First-principles data

compound  symmetry  method  result  experimental value
PbCaSr  P6₃/mmc, #194  r²SCAN  mean atomic volume 34.3 A^3/atom  PbCaSr (Pnma): volume = 35.84 Å³/atom (diffraction)
OsCs₂O₄  Pnma, #62  r²SCAN  mean atomic volume 23.0 A^3/atom  -
Zn₇O₆Cl₂  P-4m2, #115  r²SCAN+rVV10  ΔHf -1.58 eV/atom  -
BeLiGe₂P  P3m1, #156  r²SCAN  total (electronic + ionic) dielectric constant 15.8  -
PdP₄S₅  Pbca, #61  r²SCAN  electronic dielectric constant 6.44  -
Na₂S₄O₆·2H₂O  C2, #5  HSE  theoretical lowest direct bandgap 4.94 eV  -
NaBeF3  P21  r²SCAN+rVV10  signed distance to the hull of all other phases (positive above) 26 meV atom⁻¹  -
Sr₂Ge₂TeO₉  I222, #23  r²SCAN  electronic dielectric constant 3.42; frequency of the softest optical mode at the Brillouin-zone center 85 1/cm; wavenumber of the highest vibrational mode at the Brillouin zone center with TO–LO splitting 756 1/cm; average polar-mode frequency ⟨ω⟩ 209 1/cm  -